Simulation summary

With DFT (LDA), we obtain for trigonal cesium hexafluoromanganate(IV) (Cs₂MnF₆) (P3̄m1) (-1% biaxial strain in the (0001) plane) a mean atomic volume of 15.9 Å3/atom.
With optPBE-vdW, we obtain for hexagonal Ba₂AuCuAs₂ (P6̄m2) (at 6 GPa) a mean atomic volume of 24.7 Å3/atom.
Calculations on tetragonal TiCo₂Ni (I4̄m2) with DFT-r2SCAN (remark: doubtful) yield a mean atomic volume of 11.7 Å3/atom.
Calculations on orthorhombic YLuO₃ (Pnma) (+3% biaxial strain in the (100) plane) with DFT-r2SCAN yield a mean atomic volume of 14.1 Å3/atom.
With PET-OMat-S (machine-learned potential), we obtain for Ru3ZnSi2 (P4/mmm) a mean atomic volume of 13.0 Å3/atom.
With DFT-PBEsol, we obtain for θ-Al₂Cu (-2.4% biaxial strain in the (100) plane) a mean atomic volume of 14.0 Å3/atom. Measurements on unstrained Al2Cu (I4/mcm) find a volume of 14.96 Å³/atom (diffraction).
Calculations on orthorhombic TiCoPtCu (Pmmm) (at 6 GPa) with MACE-MPA-0 (machine-learned potential) yield a mean atomic volume of 12.9 Å3/atom.
With PBEsol+U, we obtain for cubic Ba₂UZnO₆ (Fm3̄m) a mean atomic volume of 14.6 Å3/atom.
Calculations on hexagonal zinc telluride (ZnTe) (P6₃/mmc) (at 6 GPa) with TM yield a mean atomic volume of 25.0 Å3/atom. In experiments on ZnTe (F-43m) at ambient pressure, the volume is 28.08 Å³/atom (diffraction).
Calculations on rhombohedral Pb₅SnZnSe₇ (R3m) (at 1.5 GPa) with GFN1-xTB (tight binding) yield a mean atomic volume of 24.4 Å3/atom.
With DFT (LDA), we obtain for CsTaO3 (Pm-3m) a mean atomic volume of 13.4 Å3/atom.
Calculations on SrMg2Hg2 (I4/mmm) with HISS yield a mean atomic volume of 27.0 Å3/atom.
Calculations on trigonal Pd₂Zn₃ (P3̄m1) with DFT-PBEsol yield a mean atomic volume of 15.6 Å3/atom.
With DFT-r2SCAN, we obtain for monoclinic Ni₆Au₂SnPb₁₁ (Pm) a mean atomic volume of 22.3 Å3/atom.
With PET-OMat-S (machine-learned potential), we obtain for tetragonal Cr₂MoAg₁₂ (I4/m) a mean atomic volume of 17.5 Å3/atom.
Calculations on Ag7Ge (Fm-3m) with GFN1-xTB (tight binding) yield a mean atomic volume of 18.7 Å3/atom.
Calculations on trigonal ordered Hf₀.₅Zr₀.₅Ni₂ (P3̄m1) with DFT-HSE06 yield a mean atomic volume of 13.6 Å3/atom.
Calculations on orthorhombic InAl₂GaP₃Sb (Ima2) with DFT-PBEsol yield a mean atomic volume of 23.5 Å3/atom.
With DFT-r2SCAN, we obtain for LaLuAl2O6 (P4/mmm) (at 6 GPa) a mean atomic volume of 10.0 Å3/atom.
With rVV10, we obtain for monoclinic C₄MnNSe₅ (C2/c) a mean atomic volume of 24.4 Å3/atom.
Calculations on tetragonal Sr₅Ag (P4/mmm) (+2% biaxial strain in the (100) plane) with HISS yield a mean atomic volume of 50.1 Å3/atom.
Calculations on tetragonal Ti₃Pd₅ (P4/mmm) with PET-OMat-S (machine-learned potential) yield a mean atomic volume of 15.7 Å3/atom.
With GFN1-xTB (tight binding), we obtain for rhombohedral InGa₂BN₄ (R3m) a mean atomic volume of 11.9 Å3/atom.
Calculations on orthorhombic Ta₅Sb (Cmmm) with SevenNet-l3i5 (machine-learned potential) (remark: doubtful: it relaxed to a cell whose proportions differ from the given one's by over 8%) yield a mean atomic volume of 18.7 Å3/atom.
Calculations on tetragonal TaCu₂Al (P4/mmm) with DFT-r2SCAN yield a mean atomic volume of 13.7 Å3/atom.
With rVV10, we obtain for Ir2PtNi (P4/mmm) a mean atomic volume of 14.3 Å3/atom.
Calculations on orthorhombic Lu₅BiS₄ (Immm) with DFT-r2SCAN yield a mean atomic volume of 21.4 Å3/atom.
With PET-MAD-S 1.6+D3(BJ) (machine-learned potential), we obtain for trigonal Hf₃PtS₈ (P3̄m1) a mean atomic volume of 21.3 Å3/atom.
Calculations on orthorhombic Co₂Au₂In₃Sn (Pmm2) with DFT-PBEsol yield a mean atomic volume of 18.2 Å3/atom.
Calculations on orthorhombic hafnia (HfO₂) (Pca2₁) (-1.5% uniaxial strain along [001]) with DFT-PBEsol yield a mean atomic volume of 10.9 Å3/atom. In the lab, unstrained HfO2 (P21/c) shows a volume of 11.53 Å³/atom (diffraction).
Calculations on Au2InGa2 (P63/mmc) (+1% uniaxial strain along [0001]) with CHGNet 0.3.0 (machine-learned potential) yield a mean atomic volume of 21.1 Å3/atom.
With DFT-r2SCAN, we obtain for orthorhombic Zr₂TiPt₄Si₄ (Immm) (-1.2% uniaxial strain along [010]) a mean atomic volume of 16.0 Å3/atom.